Computed values

GeSn2SiO8 (space group Pmmm)
functional: PBE
m$_e$*: 0.21 m_0

CoFeNb$_8$Si$_2$ (space group P422)
functional: PBE
mass density: 7.870 g/cm³
mean NN distance: 2.568 Å
cell parameter a: 6.178 Å
c: 5.054 Å
mean interatomic distance between iron and its 10 nearest neighbouring atoms: 2.576 Å
mean interatomic distance between cobalt and its 10 nearest neighbouring atoms: 2.578 Å

KCdSb (space group P4/nmm), (100) surface, 7.2 Å film
functional: PBEsol
valence band maximum below the vacuum level: 3.39 eV

rocksalt barium sulphide
functional: PET-OMat-S (machine-learned potential)
average volume per atom: 33.7 Å³ per atom
experimental value: volume 32.58 Å³/atom (diffraction)